Simulation summary

Crystal, Symmetry, System, lab value, Theory, Calculated energy gap [eV]
InSb₂S₄Cl, #12, structure from r2SCAN with the rVV10 vdW correction, band gap 1.8 eV (UV-vis diffuse reflectance), G0W0@r2SCAN, 2.4